DFT results

Calculations on 1T-PtSe2 [#164] (-2% biaxial strain in the (0001) plane) with vdW-DF-cx yield a min. optical phonon freq. at Γ (imag. as negative) of 173.0 cm-1.
With PBEsol, we obtain for Ni3Al4 [C2/m] a mass density of 4.803 g/cm3, an average nearest-neighbour interatomic distance of 2.391 angstrom, an a of 11.32 angstrom, a b-axis lattice constant of 3.840 angstrom, a unit-cell edge length c of 4.741 angstrom and an interaxial angle β in the conventional cell of 107.6 °.
Calculations on ordered Hf0.75Ti0.25S2 [#115] with PBE yield a ΔE_f of -1.21 eV/atom.
With PET-OMAD-S (machine-learned potential), we obtain for h-WO3 [#191] an average volume per atom of 15.1 Å³/atom. In the lab, it shows a volume of 14.99 Å³/atom (diffraction).
Calculations on ordered Sn0.5Ge0.5Se2 [#82] (+1.5% biaxial strain in the (001) plane) with PBE yield an effective mass of electrons of 0.29 mₑ.
With rSCAN, we obtain for MnCo2Fe2 [#107] an electronic DOS in a window of about ±0.2 eV centered on the Fermi energy of 1.423 states/eV per atom.
Calculations on CuAl2 [#164] (+3% biaxial strain in the (11-20) plane) with PBEsol yield a calculated E_g of 0.00 eV. Experimentally, unstrained CuAl2 (CuAl2 type, I4/mcm) has a band gap of 0 eV (a metal, no gap).
Calculations on AgLi2 [#160] with PBE yield an a of 2.967 angstrom, a unit-cell edge length c of 20.76 angstrom, a mass density of 3.832 g/cm3 and an average nearest-neighbour interatomic distance of 2.791 angstrom.
With r2SCAN, we obtain for VW2ZrSi4 [#25] (at 4 GPa) an a of 3.145 angstrom, a b-axis lattice constant of 7.639 angstrom, a unit-cell edge length c of 4.958 angstrom, a mass density of 8.674 g/cm3, an average nearest-neighbour interatomic distance of 2.517 angstrom and a mean bond length between the V site and its 12 nearest neighbours of 2.749 angstrom.
Calculations on ZrGeO4 [#65] (+3% uniaxial strain along [100]) with PBEsol (remark: doubtful) yield a one-third of the trace of the high-frequency dielectric tensor of 4.992 and a long-wavelength index of refraction (isotropic average) of 2.234.
Calculations on brizziite (NaSbO3) (-1.2% biaxial strain in the (0001) plane) with revPBE yield an average volume per atom of 14.2 Å³/atom. Measurements on unstrained NaSbO3 (R-3) find a volume of 12.92 Å³/atom (diffraction).
With revPBE+D3, we obtain for Al2GaN3 [#8] (Cm order with 39% unlike pairs) a calculated lowest direct bandgap of 3.185 eV. In experiments on Al2GaN3 (alloy, P63mc), the band gap is 4.87 eV (film, optical transmittance and reflectance).
With MACE-MPA-0 (machine-learned potential), we obtain for SnBa3I8 [#156] (remark: doubtful: it includes the strain energy of another functional's geometry) a ΔE_f of -1.59 eV/atom.
Calculations on ordered ZrS1.75Se0.25 [#160] with SevenNet-l3i5 (machine-learned potential) yield an average volume per atom of 24.4 Å³/atom.
With LDA, we obtain for NbMoSSe3 [P3m1] an electronic DOS in a window of about ±0.2 eV centered on the Fermi energy of 0.468 states/eV per atom.
With PET-MAD-S 1.6 (machine-learned potential), we obtain for BeCuN [#14] a ΔE_f of -0.45 eV/atom.